With r2SCAN+rVV10, we obtain for chalcostibite CuSbS2 (Pnma) a mean atomic volume of 20.5 Å³ per atom. Experiment gives it a volume of 20.70 Å³/atom (diffraction). With PET-OMat-S (machine-learned potential), we obtain for Co3 Mo1 N4 (Pmn2<sub>1</sub>, orthorhombic) an E<sub>f</sub> of -0.04 eV/atom. With r2SCAN, we obtain for Al4 As1 N1 P2 (Pmm2, orthorhombic) a mean atomic volume of 17.9 Å³ per atom. With MACE-MPA-0 (machine-learned potential), we obtain for lithium orthotantalate (Li<sub>3</sub>TaO<sub>4</sub>) (C2/m, monoclinic) a mean atomic volume of 9.7 Å³ per atom. Measurements on Li3TaO4 (C2/c) find a volume of 9.43 Å³/atom (293 K, diffraction). With OFR2, we obtain for rock-salt CaTe (Fm-3m) a computed minimum vertical band gap of 2.817 eV. With B3LYP, we obtain for Hg1 I2 O2 Pb2 (C2/m, monoclinic) a computed electronic band gap of 3.05 eV. Calculations on Ba2IrH5 (I4mm) (on the lattice of Sr2IrH5) with HSE12s yield a computed electronic band gap of 0.73 eV. With revTPSS, we obtain for Hf2 Pt1 V3 (R-3m, rhombohedral) a density of electronic states g(E) within roughly 0.2 eV on either side of the Fermi level of 0.826 states/eV per atom. Calculations on Ir5 Ta3 (Amm2, orthorhombic) with r2SCAN yield a mean atomic volume of 15.4 Å³ per atom. Calculations on Pt4AlGa3Ge4 (P-43m) (-2% uniaxial strain along [001]) with r2SCAN yield a density of electronic states g(E) within roughly 0.4 eV on either side of the Fermi level of 0.288 states/eV per atom, a strain energy per atom of 1.026 meV atom⁻¹ and a σ (uniaxial, tension positive) of -1.042 GPa. With PBEsol, we obtain for Ca1 Cl4 Tl2 (C2/m, monoclinic) an E<sub>f</sub> of -1.62 eV/atom. With rVV10, we obtain for Pt1 S3 Se1 Ti1 (P3m1, trigonal) a mean atomic volume of 20.2 Å³ per atom.